Computed values

alpha-PbO2, -1% biaxial strain in the (100) plane; DFT-PBEsol; lattice constant a: 5.127 Å; lattice constant b: 5.870 Å; lattice constant c: 5.426 Å; density: 9.731 g/cm³; mean distance to the nearest neighbour: 2.140 Å; shortest distance from Pb to its first shell of neighbours: 2.140 Å; vs measured: PbO2 (Pbcn): a = 4.947, b = 5.951, c = 5.497 Å (diffraction, on the paper's own axes); unstrained PbO2 (α, Pbcn): density = 9530 kg/m³
Heusler Cu2NiSn; AM05; density of states within about 0.2 eV of the Fermi level: 0.424 states/eV per atom; mean Fermi velocity: 7.528 10⁵ m/s
ordered MoSe0.5S1.5 (space group P3m1, trigonal), +1.6% biaxial strain in the (0001) plane; HSE06@PBE; calculated smallest direct gap: 1.539 eV
HfIr2 (space group Fd-3m, cubic); optB88-vdW; density of states at the Fermi level: 0.926 states/eV per atom
half-Heusler ScPtSb; DFT-HSE06; calculated band gap: 0.93 eV
ordered Zr0.5Ti0.5Si (space group Pmn21, orthorhombic), -2% biaxial strain in the (010) plane; DFT-r2SCAN; density of states within about 0.2 eV of the Fermi level: 0.287 states/eV per atom
hexagonal ZnTe (space group P63mc, hexagonal); DFT-PBE (remark: doubtful); mean electronic relative permittivity: 8.784; vs measured: ZnTe (F-43m): electronic permittivity = 7.28
Y2ScInN4 (space group Cm, monoclinic), +1% biaxial strain in the (001) plane; PBE0+D3(BJ)-ATM; calculated smallest direct gap: 2.988 eV